Computed values

orthorhombic Ti2WMoSi4 [Pmm2] by DFT (LDA) => calculated VBM–CBM gap 0.00 eV
InGaSSe, sheet, two layers, turned 180°, Se over a hollow by HSE06@PBE => calculated direct band gap 1.858 eV
Ba2F2IBr [P4mm], 1 + 1 superlattice by DFT (r2SCAN) => frequency of the highest optical mode at Γ in the computed cell 260.1 1/cm
Al2SeS, atomically thin sheet, bilayer, 0° twist, Se atop Al by DFT (LDA) (remark: doubtful) => VBM depth below vacuum 5.70 eV
TaSTe, atomically thin sheet, bilayer, 0° twist, S atop Ta by DFT (LDA) => density of states within about 0.2 eV of the Fermi energy 0.694 states/eV per atom
TaVCN [Pmn21], 1 + 1 superlattice by PET-OMat-S (machine-learned potential) => Hill shear modulus 193.4 GPa, Hill Young's modulus EH 477.9 GPa, VRH Poisson's ratio 0.235, polycrystalline longitudinal sound velocity 7.271 km s⁻¹, S-wave velocity of the polycrystalline material 4.278 km s⁻¹, Debye temperature ΘD from the average sound velocity 652.4 K
BiSbSTe2, atomically thin sheet, bilayer, 0° twist, Te atop S by PBE+D3(BJ) => bilayer binding energy 0.223 J m⁻²
WSTe, atomically thin sheet, 180°-twisted bilayer, S-on-W stacking by hybrid DFT (HSE06) (remark: doubtful) => VBM depth below vacuum 3.34 eV
cubic BaZrO3 [Pm-3m] by HSE06@PBE => calculated VBM–CBM gap 4.99 eV; vs expt.: band gap = 4.8 eV (cubic perovskite, powder, UV-visible spectroscopy)
rhombohedral MgZnSnSiO6 [R3], superlattice with a 1 + 1 repeat by DFT (PBEsol) => calculated VBM–CBM gap 2.57 eV
monoclinic ScAlO3 (scandium aluminate) [Cm] by MACE-MPA-0 (machine-learned potential) => volume 11.4 Å^3/atom; vs expt.: ScAlO3 (Pnma): volume = 9.30 Å³/atom (293 K, diffraction)
TaS2, sheet, two layers, parallel, S over S by PBE+D3(BJ) => vacuum work function 5.95 eV